Calculated properties

* AlIn5As2Sb4 in P3m1, trigonal: r2SCAN lowest optical phonon at the zone centre (negative if imaginary) 25.45 cm⁻¹
* K3CsSSe in R3m, rhombohedral: AFQMC cohesive energy 2.723 eV/atom
* Al4Mn4Si3Ge in I4mm, tetragonal: LDA (remark: doubtful: it includes the strain energy of another functional's geometry) formation energy -0.26 eV/atom
* NaAgTe in P4/nmm: TPSSh calculated smallest direct gap 1.084 eV
* Sc4S in R-3m, rhombohedral: PBEsol lowest optical phonon at the zone centre (negative if imaginary) 80.75 cm⁻¹
* AgZn3Ca8 in P422, tetragonal: PET-OMat-S (machine-learned potential) formation energy -0.19 eV/atom
* ordered Si0.5Ge0.5 in Pmma, orthorhombic, +1.5% isotropic strain within the (010) plane: revM11 calculated band gap 4.41 eV [observed: Si0.5Ge0.5 (alloy, amorphous): optical gap = 1.43 eV (film, hydrogenated a-Si,Ge:H, about 50 at.% Ge, magnetron sputtered, Tauc plot)]
* PdNaO6Br in P312, trigonal: r2SCAN+D3(BJ)-ATM lowest optical phonon at the zone centre (negative if imaginary) 173.9 cm⁻¹, mean electronic relative permittivity 5.115, long-wavelength refractive index (mean over directions) 2.262
* AlB3P2Sb2 in Cmm2, orthorhombic: HSE06 bulk modulus 108 GPa
* Mg5SrSb4 in P-3m1, trigonal: r2SCAN lowest optical phonon at the zone centre (negative if imaginary) 43.92 cm⁻¹, mean lattice thermal conductivity at 300 K 1.408 W/(m K), lattice thermal conductivity across the c axis at 300 K 1.348 W/(m K), lattice thermal conductivity along the c axis at 300 K 1.529 W/(m K), mean lattice thermal conductivity at 300 K with a single isotope of each element 1.422 W/(m K)
* Ti2FeLiO6 in R3, rhombohedral: r2SCAN (remark: not the ground state) volume 10.0 Å³/atom
* CsAt in Pm-3m: PET-MAD-S 1.6 (machine-learned potential) volume 55.5 Å³/atom
* LaNa2SbTe4 in P2/m, monoclinic: r2SCAN+D3(BJ)-ATM hole mass (harmonic mean over directions) 0.352 m_e
* GeBi4STe6 in P-3m1: LDA (remark: doubtful: it includes the strain energy of another functional's geometry) formation energy -0.22 eV/atom
* hafnium disulfide in Fd-3m, cubic: PBEsol (remark: without LO-TO splitting) highest zone-center phonon 328 cm-1 [observed: HfS2 (P-3m1): highest zone-centre phonon = 338 cm⁻¹ (Raman at room temperature)]
* Zn2Pb3SeTe4 in R3m, rhombohedral: PBEsol density of states within about 0.2 eV of the Fermi level 0.106 states/eV per atom
* Mg2Zn2SeTe3 in P-4m2: PBEsol (remark: without LO-TO splitting) highest zone-center phonon 309 cm-1
* LiSi2P3 in Imm2, +2.25% shear strain between [001] and [100]: SOGGA11-X calculated band gap 2.63 eV
* Al2GaInN4 in C2/m, monoclinic, at 4 GPa: PBE0 (remark: without LO-TO splitting) highest zone-center phonon 734 cm-1
* NiPtCoW in P-1, triclinic: HSE06 calculated band gap 0.00 eV
* ordered Hf0.2Zr0.8 in Immm, orthorhombic, -1% isotropic strain within the (010) plane: PET-MAD-S 1.6 (machine-learned potential) lowest optical phonon at the zone centre (negative if imaginary) 70.15 cm⁻¹
* chalcopyrite CuAlSe2 in I-42d: ωB97X calculated band gap 6.79 eV [observed: band gap = 2.67 eV (295 K)]
* GaCo3 in I4/mmm, tetragonal: HSE06 density of states within about 0.4 eV of the Fermi level 0.403 states/eV per atom, spin polarisation near the Fermi level -39.44 %, largest spin moment on one atom 2.205 μB
* GaPt2Zr2Sb in I-42d, tetragonal: LDA (remark: doubtful) electron effective mass 0.95 m_e